Within PBEsol, MnZrF6 (space group R-3) (on the lattice of MnVF6) is found to have a highest spin magnetic moment among all atomic sites of 4.297 μ_B.
Within HSE06, NaInS2 (space group R-3m) (remark: doubtful: it includes the strain energy of another functional's geometry) is found to have a formation energy from the elements of -0.98 eV per atom.
Within PET-OMAD-S (machine-learned potential), orthorhombic In2GaNAs2 (space group Imm2) is found to have a Debye characteristic temperature from elastic data of 276.9 K.
Within PBEsol, Ba2BiTaO6 (space group R-3) (remark: doubtful: two programs disagree under PBEsol) is found to have an ε(0) of 92.7.
Within WC, tetragonal RbMg4Sb3 (space group P4/mmm) is found to have a lowest zone-center optical phonon frequency (negative if imaginary) of 38.06 cm-1.
rhombohedral Ca2PtGaO6 (space group R-3) (P = 4 GPa) was studied in HSE06, where its density of states within about 0.2 eV of the Fermi energy equals 0.272 states/eV per atom.
Within r2SCAN, tetragonal LaEuPo2 (space group P4/mmm) (applied [001]–[100] shear of +0.75%) (remark: without LO-TO splitting) is found to have a highest phonon wavenumber at q = 0 (without LO–TO splitting) of 123 cm-1.
trigonal InAl5As4Sb2 (space group P3m1) was studied in PET-OMAD-S (machine-learned potential) (remark: without LO-TO splitting), where its highest phonon wavenumber at q = 0 (without LO–TO splitting) equals 354 cm-1.
tetragonal ZrMn2 (space group I4/mmm) (cell parameters taken from VMn2) was studied in PBEsol, where its density of states within about 0.2 eV of the Fermi energy equals 1.131 states/eV per atom and its Fermi velocity averaged over the Fermi surface equals 2.900 10⁵ m/s.
Within HSE06, tetragonal LiZn2AlSe4 (space group I-42m) is found to have a theoretical VBM–CBM gap of 3.05 eV.
In the lab, CO2 (alpha-CO2 (cubic), Pa-3) shows a highest zone-centre phonon of 2344 cm⁻¹ (film, 65 K, infrared transmission spectroscopy). CO2 (space group P42/mnm) (at 2 GPa) was studied in SevenNet-0+D3(BJ) (machine-learned potential) (remark: doubtful: it relaxed to a cell whose proportions differ from the given one's by over 8%; without LO-TO splitting), where its highest phonon wavenumber at q = 0 (without LO–TO splitting) equals 2327 cm-1.
Within PET-OMat-S (machine-learned potential), Ti2V2C3 (space group I4/mmm) is found to have a bulk modulus K of 232 GPa.
tetragonal ZnTl2SnAs4 (space group I-42m) (cell parameters taken from ZnIn2SnAs4) was studied in r2SCAN, where its nearest-neighbor distance averaged over all atoms equals 2.524 Å and its average nearest-neighbor distance at the 4-coordinate Tl site equals 2.662 Å.
orthorhombic CsRbLi2Br3Cl (space group Amm2) was studied in PET-OMat-S (machine-learned potential), where its frequency of the highest optical mode at Γ in the computed cell equals 329.6 cm-1 and its energy of mixing ΔE_mix (reference states: CsRbLi2Br4 and CsRbLi2Cl4, both in space group Amm2) equals 8.564 meV per atom.
Within PBEsol, cubic ordered Al0.75In0.25Se (space group Pm-3m) (uniaxially strained by -0.8% along [110]) is found to have a theoretical VBM–CBM gap of 0.00 eV.
Within PBEsol, tetragonal VAg3Cu2 (space group P4/mmm) (remark: not the ground state; doubtful) is found to have a lowest zone-center optical phonon frequency (negative if imaginary) of 69.08 cm-1.
Within HSE06, NaAgPtF6 (space group P312) (remark: without LO-TO splitting) is found to have a highest phonon wavenumber at q = 0 (without LO–TO splitting) of 594 cm-1.
Within r2SCAN, trigonal Fr3HCl2 (space group P-3m1) is found to have a theoretical VBM–CBM gap of 3.06 eV.
Within BEEF-vdW, trigonal K2CoO2F (space group P-3m1) is found to have a theoretical minimum vertical band gap of 1.164 eV.
Within MACE-MPA-0 (machine-learned potential), ScTi2N2 (space group Immm) is found to have a G_Hill of 104.8 GPa, an E_VRH of 255.7 GPa, a Poisson's ratio ν_H in the Hill approximation of 0.221, a longitudinal wave velocity of the polycrystalline aggregate of 8.053 km s⁻¹, a v_t (polycrystal) of 4.821 km s⁻¹ and a Debye characteristic temperature from elastic data of 685.6 K.
Within SevenNet-l3i5 (machine-learned potential), rhombohedral MgIn2HfO6 (space group R3) (uniaxially strained by -1.5% along [11-20]) is found to have a strain energy per atom of 1.546 meV per atom and an axial stress under uniaxial loading (tensile positive) of -2.614 GPa.
Sr2F2ClBr (space group P4mm) was studied in PET-MAD-S 1.6 (machine-learned potential), where its formation energy from the elements equals -3.55 eV per atom.
InGaN2 (space group Cm) was studied in r2SCAN, where its bulk modulus K equals 162 GPa.
Within PBEsol+DMFT, Sc4NbV3Si4 (space group I-42m) is found to have a largest persistent d-electron local moment in the paramagnet of 0.285 μ_B, a maximum equal-time d-shell moment of 1.885 μ_B and a quasi-particle mass in units of the bare band mass of 1.104.
Within PBEsol, Cs2ZnF5 (space group P4/mmm) is found to have an atomic volume of 21.0 Å³ per atom.
Within r2SCAN, tetragonal SrCuGa (space group P4/nmm) (cell parameters taken from SrRhGa) is found to have a density of states within about 0.2 eV of the Fermi energy of 0.669 states/eV per atom, a free-carrier plasma energy averaged over all directions of 4.348 eV, a free-carrier plasma energy in the ab plane of 5.007 eV, a bare c-axis plasma frequency ω_p,c of 2.563 eV, a bulk resistivity × MFP, directional mean of 14.10 10⁻¹⁶ Ω m² and a basal-plane ρλ of 10.69 10⁻¹⁶ Ω m².
Within HSE06, monoclinic KNa2POS3 (space group Cm) (P = 1 GPa) is found to have a theoretical VBM–CBM gap of 4.36 eV.
Within M05-2X, orthorhombic GaAl3PAs3 (space group Amm2) ((001) plane strained biaxially by +3%, remaining dimensions unchanged) is found to have a theoretical VBM–CBM gap of 3.79 eV.
When NbNO (P21/c) is measured, the volume is 10.65 Å³/atom (diffraction). baddeleyite-type NbNO (space group P21/c) was studied in r2SCAN, where its atomic volume equals 10.7 Å³ per atom.
Within CHGNet 0.3.0 (machine-learned potential), trigonal LiRuF6 (space group P312) ((11-20)-plane biaxial strain: +2%) is found to have an atomic volume of 13.2 Å³ per atom.
tetragonal HfPd2Cu (space group P4/mmm) was studied in PET-OMAD-S (machine-learned potential), where its elastic constant C44 equals 51.25 GPa, its Poisson's ratio ν_H in the Hill approximation equals 0.354, its longitudinal wave velocity of the polycrystalline aggregate equals 4.286 km s⁻¹, its v_t (polycrystal) equals 2.037 km s⁻¹ and its Debye characteristic temperature from elastic data equals 276.2 K.
orthorhombic FeBr4 (space group Cmmm) was studied in LDA, where its atomic volume equals 22.2 Å³ per atom.